Computed values

At the r2SCAN level, Rb2PdSSe [#12] (C2/m-type order, 100% pairs of dissimilar atoms) shows a theoretical band gap E_g of 1.2 eV.
At the PBEsol level, TaNbN2 [P-3m1] (+1.5% biaxial strain in the (11-20) plane, other dimensions held) shows a theoretical band gap E_g of 0.0 eV.
At the LAK level, AcMnTeO6 [#149] shows a theoretical band gap E_g of 0.0 eV.
At the PBEsol+D3(BJ) level, La2PbI2 [#166] (+1% isotropic strain within the (001) plane) shows a theoretical band gap E_g of 0.3 eV.
According to r2SCAN, Cu2Cd3Sn [#65] has a theoretical band gap E_g of 0.0 eV.
At the HSE06 level, Sr2RuFeO6 [C2/m] (+1% uniaxial strain along [100]) shows a theoretical band gap E_g of 1.5 eV.
According to LDA, Ir4Zn3In3 [#10] (in the Ir4In3Pb3 lattice) has a theoretical band gap E_g of 0.0 eV.
According to PBEsol, Ta7In [Cmmm] (at 6 GPa) has a theoretical band gap E_g of 0.0 eV.
According to SG4, CaZnSb2 [I4/mmm] has a theoretical band gap E_g of 0.0 eV.
At the TASK level, BeCd3S2Se2 [R3m] shows a theoretical band gap E_g of 2.3 eV.
According to PBEsol, MgCd2Hg2Te5 [#160] (remark: doubtful: the gap is so narrow that the bands may be crossed or inverted) has a theoretical band gap E_g of 0.1 eV.
At the r2SCAN level, K2SrCd2Te4 [#12] (-0.8% isotropic strain within the (010) plane) shows a theoretical band gap E_g of 1.7 eV.
According to revPBE0, K2PdTe2 [Cmc21] has a theoretical band gap E_g of 2.2 eV.
At the HSE06 level, BaNa2GeSSe3 [Cm] (+1% biaxial strain in the (001) plane) shows a theoretical band gap E_g of 2.8 eV.
According to GFN1-xTB (tight binding), GeSi5 [#156] (+2.4% axial strain in the [11-20] direction) (remark: doubtful: the gap is so narrow that the bands may be crossed or inverted) has a theoretical band gap E_g of 0.1 eV.
At the HSE06 level, La4CoBi2 [#139] shows a theoretical band gap E_g of 0.0 eV.
According to HSE06+D3, C12H10Cl2CdN2O4 [P-1] has a theoretical band gap E_g of 3.9 eV.
According to rVV10, C12H12S4 [#14] (P = 2 GPa) (remark: doubtful: the cell isn't fully relaxed) has a theoretical band gap E_g of 1.1 eV.
At the PBEsol+DMFT level, Cr4AuGeC2 [#187] shows a theoretical band gap E_g of 0.0 eV.
At the HSE12s level, MnRuP [#189] (remark: not the ground state) shows a theoretical band gap E_g of 0.0 eV.
At the N12-SX level, Hf2ZrS5Se [#156] shows a theoretical band gap E_g of 1.3 eV.
At the DD-PBE0 level, zircon-type LuPO4 [#141] shows a theoretical band gap E_g of 9.2 eV. In experiments on it, the band gap is 8.3 eV.
According to MS-B86bl, Ba3CaCo2O8 [P-3m1] (remark: not the ground state) has a theoretical band gap E_g of 0.8 eV.
According to evGW@r²SCAN, 4H-SiC [P63mc] (+3% shear strain between [1-100] and [11-20]) has a theoretical band gap E_g of 3.2 eV. In the lab, unstrained SiC (4H, P63mc) shows a band gap of 3.26 eV (below 5 K).
At the HSE06 level, δ-WN (+1.5% axial strain in the [0001] direction) shows a theoretical band gap E_g of 0.0 eV.
At the vdW-DF-cx level, ZrNbMo2Si2 [#31] shows a theoretical band gap E_g of 0.0 eV.
At the HSEsol+SOC level, La8Sb3As2S3 [#12] (uniaxial ε_[001] = +1%, ε_⊥ = 0) shows a theoretical band gap E_g of 0.0 eV.
According to r2SCAN, Fe3Ge2 [#166] (120° spin configuration) has a theoretical band gap E_g of 0.0 eV.
At the SCAN level, 3R-TaSe2 [R3m] (at 6 GPa) shows a theoretical band gap E_g of 0.0 eV. When TaSe2 (R3m) at ambient pressure is measured, the band gap is 0 eV (a metal, no gap).
According to HSE06, OsSnPb [#46] has a theoretical band gap E_g of 0.0 eV.
At the LDA level, LiNbIrAl [#93] shows a theoretical band gap E_g of 0.0 eV.
According to PBEsol+SOC, Lu3GaO [Pm-3m] has a theoretical band gap E_g of 0.0 eV.